AgInSe2 (R-3m), +2.4% uniaxial strain along [1-100]
functional: optB88-vdW
atomic volume: 24 Å3/atom
experiment: unstrained AgInSe2 (I-42d): volume = 27.00 Å³/atom (diffraction)

Sr2SnPbO6 (Pmm2, no. 25), in the unit cell of Sr2SnTiO6
functional: DFT-PBEsol
⟨d_NN⟩: 2.106 Å
average of the 6 shortest interatomic distances from the Pb site: 2.022 Å

NbWSi2 (Pmmm), at 3 GPa
functional: DFT-r2SCAN
average DOS within approximately ±0.2 eV of the Fermi level: 0.521 states/eV per atom
average Fermi velocity: 6.869 10⁵ m/s

GaS, sheet, +3.6% biaxial strain in its plane
functional: DFT-PBEsol
electron affinity (EA): 4.3 eV

CoRuAl2 (P4/mmm, no. 123), [001] axis strained uniaxially by -3%
functional: DFT-PBEsol
remark: without LO-TO splitting
maximum zone-center phonon frequency (no LO-TO splitting): 413 1/cm

HfGeO4 (Cmmm, no. 65)
functional: PET-OMat-S (machine-learned potential)
Voigt–Reuss–Hill shear modulus: 106.6 GPa
Young's modulus (Voigt–Reuss–Hill average): 272.6 GPa
ν_H: 0.279
isotropic aggregate V_P: 6.700 km s⁻¹
transverse acoustic velocity v_T in polycrystalline form: 3.709 km s⁻¹
θ_D from elastic constants: 548.9 K

Bi2Sb4Te9, freestanding sheet
functional: DFT-PBE
ionization potential (IP): 5.0 eV

KLaSn2Se6 (P4/mmm, no. 123)
functional: PW91
remark: doubtful
average DOS within approximately ±0.2 eV of the Fermi level: 0.365 states/eV per atom

ZrGeO4 (R-3m, no. 166)
functional: MACE-MPA-0 (machine-learned potential)
remark: doubtful: it relaxed to a cell whose proportions differ from the given one's by over 8%
atomic volume: 10 Å3/atom
experiment: ZrGeO4 (I41/a): volume = 10.41 Å³/atom (diffraction)

NiCu3 (Pmmm, no. 47), -3.6% biaxial strain parallel to (001)
functional: DFT-PBE
atomic volume: 11 Å3/atom

In2Ga3P2As3 (Cm)
functional: MACE-MPA-0 (machine-learned potential)
lowest optical-branch frequency at the BZ center (negative for an imaginary mode): 55.60 1/cm

Si4C (Imma, no. 74)
functional: DFT-r2SCAN
remark: doubtful: it includes the strain energy of another functional's geometry
ΔE_f: 0.5 eV per atom

NiW2 (Fm-3m, no. 225), in the unit cell of NiCu2
functional: WC
average DOS within approximately ±0.2 eV of the Fermi level: 1.001 states/eV per atom
average Fermi velocity: 4.582 10⁵ m/s
largest atomic spin magnetic moment: 0.000 μ_B

ordered TaW0.5Mo0.5Al6 (Pmmm, no. 47), [001]–[010] shear strain: +3%
functional: DFT-PBEsol
remark: doubtful
average DOS within approximately ±0.4 eV of the Fermi level: 0.374 states/eV per atom

ordered Sn0.5Si0.25Ge0.25O2 (Immm, no. 71), +3% biaxial strain parallel to (001)
functional: rigid-ion Morse (force field)
strain energy per atom: 35.84 meV atom⁻¹
half-trace of the in-plane stress tensor (compression negative): 17.33 GPa

TiTaNb2Co8 (P3m1, no. 156)
functional: DFT-PBEsol
average DOS within approximately ±0.4 eV of the Fermi level: 1.425 states/eV per atom
spin polarization P close to the Fermi level: -6.78 %
largest atomic spin magnetic moment: 0.582 μ_B

Ga2Al2N3As (Pm, no. 6)
functional: DFT-PBE
average DOS within approximately ±0.2 eV of the Fermi level: 0.054 states/eV per atom

PtSn4 (Ccce, no. 68)
functional: DFT-PBEsol
atomic volume: 23 Å3/atom
experiment: volume = 23.39 Å³/atom (diffraction)

ordered RbCuCl1.5Br1.5 (Cm, no. 8)
functional: DFT (LDA)
remark: doubtful
ΔE_f: -1.4 eV per atom

Y3Sc2InN6 (Cm), +2% biaxial strain in the (001) plane
functional: DFT-PBEsol
calculated smallest direct gap: 0.546 eV

Ga6P2AsSb3 (Pm, no. 6), -1.6% biaxial strain parallel to (001)
functional: PET-MAD-S 1.6 (machine-learned potential)
atomic volume: 24 Å3/atom

LaVSe4 (P2/m)
functional: DFT-HSE06
largest atomic spin magnetic moment: 1.722 μ_B

B2 CaCd
functional: DFT-PBEsol
atomic volume: 27 Å3/atom

GeSe, freestanding sheet, uniaxial ΔL/L_0 = +1.6% along the in-plane direction orthogonal to a shortest lattice vector
functional: LAK
remark: doubtful
electron affinity (EA): 3.7 eV

AgCu2Au (P3m1, no. 156), -2.4% biaxial strain parallel to (10-10)
functional: EAM (force field)
strain energy per atom: 8.135 meV atom⁻¹
half-trace of the in-plane stress tensor (compression negative): -3.753 GPa

PbSnTe2 (R-3m)
functional: DFT-PBE
atomic volume: 34 Å3/atom

RuNi2Sn (Fm-3m)
functional: SevenNet-l3i5 (machine-learned potential)
lowest optical-branch frequency at the BZ center (negative for an imaginary mode): 118.6 1/cm

ordered Ti0.5Hf0.5SeTe (Pm, no. 6)
functional: r2SCAN+rVV10
remark: doubtful
average DOS within approximately ±0.2 eV of the Fermi level: 0.215 states/eV per atom

3C-Ag
functional: DFT-r2SCAN
average DOS within approximately ±0.2 eV of the Fermi level: 0.258 states/eV per atom
average Fermi velocity: 14.69 10⁵ m/s
Voigt–Reuss–Hill shear modulus: 29.77 GPa
Young's modulus (Voigt–Reuss–Hill average): 81.58 GPa
single-crystal elastic constant C11: 125.7 GPa
single-crystal elastic constant C12: 94.05 GPa
experiment: shear modulus = 27 GPa (isotropic), Young's modulus = 75.8 GPa (298 K), C11 = 124 GPa (single crystal, 300 K), C12 = 93.7 GPa (single crystal, 298 K)

ordered Ba0.5Sr0.5HfO3 (R3m, no. 160)
functional: DFT-PBE
m_h* (harmonic average over directions): 1.175 m_e

LaFeS3 (R3m, no. 160), P = 6 GPa
functional: DFT-PBE
average DOS within approximately ±0.4 eV of the Fermi level: 0.674 states/eV per atom
largest atomic spin magnetic moment: 2.007 μ_B

Ba5P4 (Pnma, no. 62), [001] axis strained uniaxially by +1.6%
functional: CHGNet 0.3.0+D3(BJ) (machine-learned potential)
remark: doubtful
strain energy per atom: 0.499 meV atom⁻¹
σ (uniaxial, tension positive): 0.316 GPa